First-principles data

At the MACE-MPA-0 (machine-learned potential) level, GaNiV in No. 107 shows an elastic constant C44 of 108.5 GPa, a Poisson's ratio (Hill average) of 0.307, a longitudinal speed of sound in a polycrystal of 5.642 km/s, a transverse speed of sound in a polycrystal of 2.978 km/s and an elastic Debye temperature of 424.4 K. At the PET-OMat-S (machine-learned potential) level, GaInPSb in No. 160 (+1.2% uniaxial strain along [0001]) (remark: without LO-TO splitting) shows a highest zone-center phonon frequency of 300 cm⁻¹. At the r²SCAN+rVV10 level, NiLaSi in No. 109 shows a volume of 20 Å³ per atom. According to TM, Mg4CdSe5 in R3m has a formation energy of -1.1 eV per atom. At the r²SCAN+D3(BJ)-ATM level, CaInO2I in C2/m shows a mean electron effective mass of 0.34 electron masses. At the SOGGA11 level, SnCaSeO₆ in No. 149 shows a computed band gap of 3.1 eV. At the DFT (PBEsol) level, C2S in No. 55 shows a bulk modulus of 149 GPa. Experimentally, Ca2SiO4 (P21/c) has a bulk modulus of 103 GPa (powder). At the rev-vdW-DF2 level, AlGa₄As₂N₃ in No. 1 (remark: doubtful: it includes the strain energy of another functional's geometry) shows a formation energy of -0.4 eV per atom. At the optB86b-vdW+SOC level, Ag₃AuNi₂ in No. 123 shows a density of states within about 0.2 eV of the Fermi level of 1.001 states/eV per atom, a largest spin moment on one atom of 0.225 μB and a largest orbital moment on one atom, in size of 0.036 μB. According to DFT (PBEsol), VTiZrS₆ in No. 156 has a computed band gap of 0.0 eV. According to hybrid DFT (HSE06), Zr2Cu4ZnAl in P-3m1 has a computed band gap of 0.0 eV. According to GAM, NbLaBa₂O₆ in No. 12 (remark: doubtful: it includes the strain energy of another functional's geometry) has a formation energy of -2.7 eV per atom.